DFT results

Calculations on a sheet of HfS2 with GGA-PBEsol yield a mean in-plane stiffness (2D Young's modulus) of 80.77 N/m.

Calculations on BaSr2Sn3O9 (space group P-3m1) with GGA-PBE yield a calculated minimum vertical band gap of 1.052 eV.

When CdKSb (P4/nmm) is measured, a = 4.778, c = 8.277 Å (tetragonal, powder XRD). With r²SCAN, we obtain for CdKSb (space group P4/nmm) an a-axis lattice constant of 4.824 Å, a length of lattice vector c of 8.292 Å, a theoretical density of 4.703 g/cc, a mean nearest-neighbour (NN) spacing of 3.178 Å, a minimum first-shell distance around Sb of 2.976 Å and a distance from antimony to the furthest atom in its first coordination sphere of 2.976 Å.

With GGA-PBE, we obtain for Ti3CN2 (space group P-3m1) (+1.6% biaxial strain in the (0001) plane, other dimensions held) a mean nearest-neighbour (NN) spacing of 2.149 Å, a minimum first-shell distance around Ti of 2.144 Å and a distance from titanium to the furthest atom in its first coordination sphere of 2.188 Å.

With GGA-PBE, we obtain for InSi2TaO8 (space group I-4m2) (constrained to the BiSi2TaO8 lattice) a CBM effective mass of 1.63 m_0.

Measurements on BPO4 (tetragonal, I-4) find a density of 2.804 g/cm³ (X-ray density, grown by chemical transport). Calculations on BPO4 (space group P1) with GGA-PBEsol yield a theoretical density of 2.915 g/cc, a mean nearest-neighbour (NN) spacing of 1.461 Å, an a-axis lattice constant of 4.458 Å, a b lattice parameter of 4.523 Å and a length of lattice vector c of 10.20 Å.

With LDA, we obtain for Zn2SnGeN4 (space group Pc) (+1.5% uniaxial strain along [001]) (remark: doubtful: the differences between the cells may be largely numerical noise or rounding) a harmonic mean of the directional hole effective masses of 0.291 m_0.

Calculations on MnCrP (space group P4/nmm) with GGA-PBE yield a magnetization M of 0.7 μ_B/atom.

Calculations on CuO (space group P4_2/mmc) with GGA-PBE yield a DOS within ~0.2 eV of EF of 0.565 states/eV per atom and an average vF of 2.916 10⁵ m/s.

With r²SCAN, we obtain for PdPtSi2 (space group Pmn2_1) ((010) biaxial strain, ε∥ = +2%, ε⊥ = 0) a DOS within ~0.2 eV of EF of 0.268 states/eV per atom and a mean in-plane stress σ∥ (positive = tensile) of 7.303 GPa.

With GGA-PBEsol, we obtain for Cu2TiZr (space group Cm) (uniaxially strained by +1% along [001], zero transverse strain) a magnetization M of 0.0 μ_B/atom.

Measurements on GeO2 (amorphous) find a density of 3.629 g/cm³. With GGA-PBEsol, we obtain for GeO2 (space group C222_1) a theoretical density of 3.539 g/cc, a mean nearest-neighbour (NN) spacing of 1.741 Å, an a-axis lattice constant of 5.034 Å, a b lattice parameter of 9.021 Å, a length of lattice vector c of 8.648 Å and an avg. NN distance at the Ge site (4 neighbors) of 1.748 Å.

With PET-OMat-S (machine-learned potential), we obtain for PbAu4GeP4 (space group Amm2) a volume of 21 Å³ per atom.

Calculations on GeBr4 (space group P-43m) (+3% equibiaxial strain in (001)) with LDA yield a CBM effective mass of 0.38 m_0.

In experiments on unstrained Al2O3 (α, R-3c), the band gap is 8.8 eV (direct). With GW (G0W0@PBEsol), we obtain for Al2O3 (space group R3m) (+1.5% [11-20] uniaxial strain) a calculated energy gap of 6.3 eV.

Calculations on B2 ZnY (space group Pm-3m) (-2% equibiaxial strain in (111)) with GGA-PBE (remark: without LO-TO splitting) yield a highest Γ-point phonon frequency of 169 cm⁻¹.

Calculations on Zr2N2O (space group I4/mmm) (under 4.5 GPa pressure) with HSE06@PBE yield a calculated energy gap of 2.9 eV.

Calculations on Hg5SSe2Te2 (space group Imm2) with PBE0 (remark: doubtful: the k-points may have missed a band edge, or a crossing of bands) yield a calculated energy gap of 0.3 eV.

Calculations on a freestanding sheet of InTe with r²SCAN yield a mean in-plane stiffness (2D Young's modulus) of 20.27 N/m.

Calculations on MgSeO4 (space group Cmcm) (+3% equibiaxial strain in (001)) with PBEsol+D3(BJ) yield a volume of 12 Å³ per atom.

Calculations on CuLi2Sb (space group F-43m) (+1% equibiaxial strain in (001)) with HSE yield a calculated energy gap of 0.9 eV.

Calculations on Al3InN4 (space group P3m1) (-1.5% equibiaxial strain in (0001)) with GGA-PBEsol yield a minimum optical phonon frequency ω_min at the Γ point (imaginary modes negative) of 92.56 cm⁻¹.

With GGA-PBE, we obtain for cubic double perovskite TaBiBa2O6 (+1.5% [001] uniaxial strain) a CBM effective mass of 0.66 m_0.

Experiment gives unstrained Cs3Sb2Br9 (trigonal layered halide perovskite, P-3m1) a highest zone-centre phonon of 210.9 cm⁻¹ (powder, Raman scattering). Calculations on trigonal Cs3Sb2Br9 (space group P-3m1) (+2% uniaxial strain along [1-100]) with WC (remark: without LO-TO splitting) yield a highest Γ-point phonon frequency of 211 cm⁻¹.